Calculated properties

HSE06 predicts that the Li-Y compound Li₅Y₃ in Amm2, orthorhombic (remark: doubtful) has a volume of 25.5 Å³/atom.
rev-vdW-DF2 predicts that the titanium niobium telluride TiNbTe in P4/nmm, tetragonal has a volume of 21.0 Å³/atom.
MACE-MPA-0 (machine-learned potential) gives Al₄PAsSb₂ in Cm, monoclinic a volume of 25.5 Å³/atom.
r2SCAN predicts that Mg2CdSe3 in Cc has a volume of 27.1 Å³/atom.
Measurements on Cs2MgCl4 (Pnma) find a volume of 34.72 Å³/atom (diffraction). HSE06 gives the cesium magnesium chloride Cs₂MgCl₄ in I4/mmm, tetragonal a volume of 31.9 Å³/atom.
HSE06 predicts that Ti₄PbSiN₂ in P2/m, monoclinic has a volume of 13.6 Å³/atom.
PBEsol predicts that the Nd-Cu-Zn-Ga compound Nd₂CuZn₄Ga₃ in P4̄m2, tetragonal has a volume of 18.0 Å³/atom.
r2SCAN predicts that the Ta-Rh-In compound Ta₄Rh₅In in P4/mmm, tetragonal has a volume of 15.8 Å³/atom.
Stillinger-Weber (force field) predicts that Cd₃Zn₂S₃Se₂ in Imm2, orthorhombic has a volume of 23.8 Å³/atom.
r2SCAN-L predicts that the Mg-Y-Co compound MgYCo₄ in F4̄3m, cubic has a volume of 14.3 Å³/atom.
PBEsol predicts that the potassium palladium silver oxide K₅PdAgO₂ in P4/mmm, tetragonal has a volume of 28.6 Å³/atom.
r2SCAN predicts that the Zr-Cu-Ga compound Zr₄CuGa in I422, tetragonal has a volume of 19.6 Å³/atom.
PBEsol predicts that Ir8Te3S9 in P1 has a volume of 17.2 Å³/atom.
r2SCAN gives Co2Ag3Al3 in Cm (remark: doubtful) a volume of 14.4 Å³/atom.
r2SCAN+D3(BJ) predicts that SbSe2 in C2/m has a volume of 27.3 Å³/atom.
HSE06 gives Sr4ZnHg3O8 in R-3m a volume of 20.2 Å³/atom.
PET-OMat-S (machine-learned potential) gives the Rh-Zn-Ga compound RhZn₂Ga in P6₃/mmc, hexagonal a volume of 15.7 Å³/atom.
rVV10 predicts that the scandium telluride ScTe₃ in Cmcm, orthorhombic has a volume of 29.4 Å³/atom.
PBEsol predicts that the zirconium titanium cobalt silicide ZrTi₂Co₂Si₃ in Cmcm, orthorhombic has a volume of 13.9 Å³/atom.
WC predicts that the potassium vanadium nitride KVN₂ in I4₁/amd, tetragonal has a volume of 17.4 Å³/atom.
r2SCAN+SOC predicts that the V-Ru compound VRu₃ in P6₃/mmc, hexagonal has a volume of 13.4 Å³/atom.
rev-vdW-DF2 gives Ca₄Tl₄S₄BrCl₃ in R3m, rhombohedral a volume of 28.1 Å³/atom.
PBEsol predicts that the barium zinc nickel oxide Ba₃Zn₂NiO₆ in C2, monoclinic has a volume of 16.3 Å³/atom.
PET-OMat-S (machine-learned potential) gives Ir₃Se₂Te₄ in C2/m, monoclinic a volume of 23.0 Å³/atom.
r2SCAN predicts that the Ca-Pt-Cu-Ga compound CaPtCuGa₂ in P4/nmm, tetragonal has a volume of 18.3 Å³/atom.
PBEsol gives the Cd-Ga compound Cd₃Ga in Cmcm, orthorhombic a volume of 20.7 Å³/atom.
TM gives the Nb-Al compound NbAl in P4/nmm, tetragonal a volume of 17.0 Å³/atom.
r2SCAN predicts that CaMgAg2Au3 in C2 has a volume of 19.5 Å³/atom.
r2SCAN gives the chromium molybdenum germanide Cr₅MoGe₂ in P4̄m2, tetragonal a volume of 12.3 Å³/atom.
HSE06 gives the barium palladium sulfide BaPdS₆ in P1̄, triclinic a volume of 30.1 Å³/atom.
r2SCAN gives the zirconium titanium tantalum silicide ZrTiTa₃Si₄ in P2₁, monoclinic a volume of 16.1 Å³/atom.
PBEsol predicts that YScAlInN₄ in P2/m, monoclinic has a volume of 11.6 Å³/atom.